Calculated properties

| formula | space group | case | theory | remark | volume [Å³ per atom] | experimental value |
|---|---|---|---|---|---|---|
| orthorhombic AlLaO3 | Imma, orthorhombic | -1% biaxial strain in the (001) plane | PBEsol | - | 10.7 | unstrained AlLaO3 (Pm-3m): volume = 11.11 Å³/atom (diffraction) |
| cubic ZrSrO3 | Pm-3m, cubic | - | PBE | - | 14.5 | ZrSrO3 (Pnma): volume = 13.79 Å³/atom (diffraction) |
| tetragonal Cd6STe5 | P-4m2, tetragonal | - | PBEsol | - | 32.6 | - |
| rhombohedral MgSiSb2 | R-3m, rhombohedral | - | PBE | - | 24.4 | - |
| trigonal TiS2 | P-3m1, trigonal | +3% biaxial strain in the (0001) plane | GFN1-xTB (tight binding) | doubtful: it relaxed to a cell whose proportions differ from the given one's by over 8% | 18.0 | unstrained TiS2 (P-3m1): volume = 19.14 Å³/atom (diffraction) |
| AlBAs2 | P-6m2 | - | PBE+D3 | - | 26.2 | - |
| rhombohedral NbVCN | R3m, rhombohedral | -1.6% biaxial strain in the (0001) plane | r²SCAN | - | 9.8 | - |
| hexagonal WN | P63/mmc, hexagonal | +1.5% uniaxial strain along [1-100] | SevenNet-0 (machine-learned potential) | - | 10.4 | unstrained WN (P-6m2): volume = 10.23 Å³/atom (diffraction) |
| AuSbAsCl | P3m1 | - | PBE+D3(BJ) | - | 25.4 | - |
| tetragonal NiCoSi4 | P4/mmm, tetragonal | -1.5% biaxial strain in the (001) plane | GFN1-xTB (tight binding) | - | 14.1 | - |
| tetragonal SnTi2Ba3O9 | P4/mmm, tetragonal | +1.6% biaxial strain in the (100) plane | PBE | - | 13.8 | - |
| beta-BiI | - | +3% uniaxial strain along [100] | LDA | - | 38.8 | unstrained BiI (C2/m): volume = 39.78 Å³/atom (diffraction) |
| SnSi6C7 | R3m | at 4 GPa | GFN1-xTB (tight binding) | - | 11.3 | - |
| orthorhombic In2TaScAs2 | F222, orthorhombic | - | PBEsol | - | 18.8 | - |
| monoclinic NiPdGeSi | Pm, monoclinic | - | LDA | - | 13.5 | - |
| rhombohedral Cd3Ca2Si | R-3m, rhombohedral | - | PBE | - | 24.1 | - |
| trigonal HfSi2Ge3 | P3m1, trigonal | - | PET-OMat-S (machine-learned potential) | - | 24.1 | - |
| tetragonal Bi2InTl | P4/mmm, tetragonal | - | PBE | - | 31.4 | - |
| orthorhombic VWHf2O8 | Cmmm, orthorhombic | +2% biaxial strain in the (100) plane | PBEsol | - | 12.1 | - |
| tetragonal FeCuSe2 | P-42m, tetragonal | +1.5% biaxial strain in the (001) plane | PBEsol | - | 19.4 | unstrained FeCuSe2 (P-42c): volume = 21.12 Å³/atom (diffraction) |
| orthorhombic Mo4Ta3Ti | Cmm2, orthorhombic | - | PBEsol | - | 16.2 | - |
| tetragonal AlInSb2 | P-4m2, tetragonal | -1% biaxial strain in the (110) plane | MACE-MPA-0 (machine-learned potential) | - | 32.5 | - |
| orthorhombic Al2GaAs3 | Imm2, orthorhombic | - | MACE-MPA-0 (machine-learned potential) | - | 23.5 | - |
| trigonal NiCoTiSi6 | P3m1, trigonal | +1% uniaxial strain along [11-20] | PET-OMat-S (machine-learned potential) | - | 14.3 | - |
| hexagonal Sb2GaP3 | P-6m2, hexagonal | - | WC | - | 25.2 | - |
| In6PAs4Sb | P3m1 | - | PET-OMat-S (machine-learned potential) | - | 30.2 | - |
| rhombohedral Ni2H | R-3m, rhombohedral | -0.5% uniaxial strain along [0001] | PBE | - | 7.9 | - |
| B1 PbTe | - | - | rSCAN | - | 34.8 | volume = 33.36 Å³/atom (120 K, diffraction) |
| Ta2O5 | Cmmm | -1.5% uniaxial strain along [001] | RPBE | - | 14.1 | unstrained Ta2O5 (Pmmm): volume = 12.73 Å³/atom (diffraction) |
| Ca2H3PO6 | P-62m | +2.4% uniaxial strain along [0001] | LDA | - | 9.8 | - |
| rhombohedral Zn3Cd2S5 | R3m, rhombohedral | +3.6% biaxial strain in the (0001) plane | PBE | - | 23.8 | - |
| tetragonal NbBa2ScO6 | P4/mmm, tetragonal | +4.5% biaxial strain in the (001) plane | PBEsol | - | 14.8 | - |